r²SCAN+D3(BJ) predicts that a neutral O interstitial in Ir8Pt [I4/mmm] (27-atom cell, Ir-rich) has a defect formation energy of 2.80 eV.
DFT-HSE06 gives the (10-10) surface of trigonal Pt3GeBi5 [No. 157] (17.1 Å thick film) (remark: doubtful: it includes the strain energy of another functional's geometry) a surface energy of 0.64 J/m2.
DFT-r2SCAN predicts that rhombohedral Ba2MgAu intermetallic [No. 160] has a density of states within about 0.2 eV of the Fermi level of 0.875 states/eV per atom and a mean Fermi velocity of 3.613 10⁵ m/s.
BEEF-vdW predicts that silicon-site aluminum (Al_Si) (4-fold site) in tetragonal lanthanum palladium silver silicide La2Pd4AgSi3 [No. 115] (site fraction 1/12) has a substitution energy of -0.31 eV.
BEEF-vdW predicts that the (11-20) surface of Ir3Co [R-3m] (5.4 Å film) has a work function of 5.15 eV.
HSE12s predicts that Ni8P [I4/mmm] has a computed band gap of 0.00 eV.
BLYP gives carbon-site phosphorus (P_C) in hexagonal Sc4C2SSe [No. 187] (site fraction 1/8) a density of states within about 0.4 eV of the Fermi level of 0.170 states/eV per atom.
DFT-r2SCAN gives tin-site cobalt (Co_Sn) in cubic SnBaO3 (site fraction 1/8) a net spin moment of the cell of 5 μB and a largest spin moment on one atom of 3.235 μB.
DFT-PBEsol predicts that the (10-10) surface of hexagonal Hf6Si2P [No. 189] (12.4 Å thick film) has a density of states within about 0.2 eV of the Fermi level of 0.720 states/eV per atom.
r²SCAN+D3(BJ) predicts that Hf2ZrNbS8 [Pm] has a density of states within about 0.4 eV of the Fermi level of 0.308 states/eV per atom.
MACE-MPA-0+D3(BJ) (machine-learned potential) gives the (100) surface of tetragonal AgLi2AsS4 [No. 121] (13.9 Å thick film) a surface energy of 0.70 J/m2.
DFT-r2SCAN predicts that tetragonal NaMnBi intermetallic [No. 129] has a largest spin moment on one atom of 4.083 μB. As measured, NaMnBi (P4/nmm) has an ordered moment of 4.5 μB (powder, for Mn, 16 K, neutron diffraction).
DFT-HSE06 gives a neutral scandium vacancy (V_Sc) (next to 2 Co and 6 Ru) in orthorhombic Sc6Ru5Co intermetallic [No. 71] (24-atom supercell, referenced to the pure elements) (remark: doubtful: it includes the strain energy of another functional's geometry) a defect formation energy of 5.58 eV.
DFT-HSE06 gives a neutral yttrium vacancy (V_Y) in trigonal Y2ZrZn3 intermetallic [No. 164] (36-atom supercell, referenced to the pure elements) (remark: doubtful: it includes the strain energy of another functional's geometry) a defect formation energy of 2.19 eV.
DFT-HSE06 predicts that a sheet of SnMoSe4 [Cm] (2 layers) has a computed band gap of 0.00 eV.
r²SCAN+D3(BJ) gives the (001) surface of monoclinic vanadium tantalum oxide VTaO4 [No. 14] (5.0 Å thick film) an electron affinity of 4.39 eV.
DFT-r2SCAN gives a neutral titanium self-interstitial (Ti_i) in trigonal Ti6N2O [No. 162] (27-atom supercell, referenced to the pure elements) (remark: doubtful) a defect formation energy of 5.22 eV.
MACE-MPA-0 (machine-learned potential) predicts that the (10-10) surface of MgZn2O3 [P-3m1] (7.8 Å film) has a surface energy of 1.68 J/m2.
MACE-MPA-0 (machine-learned potential) predicts that sulfur-site arsenic (As_S) (site 1 of 5) in monoclinic Zn5CdS5Se [No. 8] (site fraction 1/15) has a substitution energy of 1.77 eV.
DFT (LDA) predicts that ZrMoN2 [R-3] has a density of states within about 0.4 eV of the Fermi level of 0.309 states/eV per atom.
DFT-r2SCAN gives Ge substituting for Si in Sc2Co3Si [P63/mmc] (1 in 6) a substitution energy of 0.59 eV.
rVV10 predicts that As substituting for Te (next to 3 Cd and 1 Mg) in Mg2Cd2STe3 [P1] (1 in 12) has a computed widest gap near the Fermi level of 0.881 eV and a computed gap between filled and empty levels of 0.000 eV.
DFT-r2SCAN predicts that Ta substituting for Ga in wurtzite GaP [P63mc] (1 in 18) has a lattice constant a of 3.856 Å, a lattice constant c of 6.354 Å, a mean distance from the doped site to its 4 nearest neighbours of 2.430 Å and a change in volume per atom of 1.095 %.
SevenNet-l3i5 (machine-learned potential) gives a neutral tin vacancy (V_Sn) (site 1 of 3) in tetragonal La2Pd3IrSn4 intermetallic [No. 115] (30-atom supercell, referenced to the pure elements) (remark: doubtful: the cell's symmetry or starting geometry may have kept it from a lower structure) a defect formation energy of 1.66 eV.